Simulation summary

PBE+D3(BJ) run on MoVS3Se in P3m1, no. 156 finished: net magnetic moment = 0.12 μB/atom
SCAN run on NbAs in I41md finished: volume = 17.3 Å³/atom; vs experiment: volume 17.39 Å³/atom (diffraction)
DFT-PBEsol run on MoAl4 in Immm, no. 71 finished: density of states within about 0.2 eV of the Fermi level = 0.505 states/eV per atom, spin polarisation near the Fermi level = -6.67 %, largest spin moment on one atom = 0.344 μB
HSE06@PBE run on nitratine (NaNO3) in R-3c, +1% uniaxial strain along [11-20] finished: computed band gap = 5.22 eV
DFT-PBE run on Tm3Cr11C4 in Cmmm, no. 65 finished: formation energy = 0.06 eV/atom
DFT-r2SCAN run on InI, isolated sheet finished: mean electron effective mass = 0.22 m_e
DFT-PBE run on WCSe, sheet finished: work function = 4.01 eV
DFT-PBEsol run on Ca3In in Fm-3m, no. 225 finished: volume = 31.2 Å³/atom
DFT-PBE run on In3Au2CuSn6 in P-3m1, no. 164 finished: density = 7.888 g/cm³, mean distance to the nearest neighbour = 2.865 Å, lattice constant a = 4.485 Å, lattice constant c = 18.30 Å, mean distance from the In site to its 8 nearest neighbours = 3.179 Å
SevenNet-l3i5+D3(BJ) (machine-learned potential) run on Y2GeSiO7 in Cm, no. 8 finished: shear modulus (Hill average) = 49.59 GPa, Young's modulus (Hill average) = 131.9 GPa
MACE-MPA-0 (machine-learned potential) run on SiNi6Al in P4/mmm, no. 123 finished: volume = 11.0 Å³/atom
rev-vdW-DF2 run on Pb2SnI6 in P3m1, no. 156, biaxially strained by +1.5% in the (0001) plane finished: lattice constant a = 4.605 Å, lattice constant c = 20.82 Å, density = 5.621 g/cm³, mean distance to the nearest neighbour = 3.243 Å, shortest distance from Sn to its first shell of neighbours = 3.220 Å, longest distance from Sn to its first shell of neighbours = 3.220 Å
PBE+D3(BJ) run on ScB7N8 in Imm2, no. 44 finished: volume = 9.6 Å³/atom
optB88-vdW run on ordered GeZr0.5Ti0.5O3 in R3m, no. 160, +2.4% uniaxial strain parallel to [0001] finished: volume = 13.7 Å³/atom
GW (G0W0 from PBEsol) run on ordered In0.5Ga0.5N in Cm, no. 8 finished: computed band gap = 1.10 eV; vs experiment: In0.5Ga0.5N (alloy, wurtzite, P63mc): band gap 1.75 eV (film, 295 K, optical absorption)
DFT-PBE run on cuprite-type Ag2O, uniaxial strain ∥ [110]: +1.6%, transverse dimensions constant finished: mean distance to the nearest neighbour = 2.094 Å, shortest distance from O to its first shell of neighbours = 2.093 Å, longest distance from O to its first shell of neighbours = 2.095 Å
DFT-PBE run on Tl3ClBr2 in P-6m2, no. 187 (remark: without LO-TO splitting) finished: highest zone-center phonon frequency = 132 cm-1
DFT-PBE run on Si2CGe in Cm, no. 8, biaxially strained by -1% in the (010) plane (remark: doubtful: the k-mesh, or the interpolation on it, may be too coarse) finished: density of states within about 0.2 eV of the Fermi level = 0.156 states/eV per atom
DFT-PBEsol run on Na2PtO6 in R-3, no. 148, pressure: 6 GPa (remark: doubtful) finished: hole mass (harmonic mean over directions) = 2.273 m_e
rVV10 run on ordered Sn0.625Ge0.375O in Imm2, no. 44, biaxially strained by +2.25% in the (001) plane (remark: doubtful) finished: hole mass (harmonic mean over directions) = 1.497 m_e
DFT-PBE run on HfGeSiO6 in P2, no. 3 finished: volume = 18.7 Å³/atom
PW91 run on K2SnCl6 in Fm-3m, no. 225, +2.4% uniaxial strain parallel to [110] finished: volume = 30.1 Å³/atom; vs experiment: unstrained K2SnCl6 (Fm-3m): volume 27.45 Å³/atom (diffraction)
DFT-r2SCAN run on PtAgSnSb in Pmn21, no. 31, keeping the CoAgSnSb lattice finished: density of states within about 0.2 eV of the Fermi level = 0.419 states/eV per atom
DFT-PBEsol run on ZrHfSi2 in Pmmn finished: volume = 17.4 Å³/atom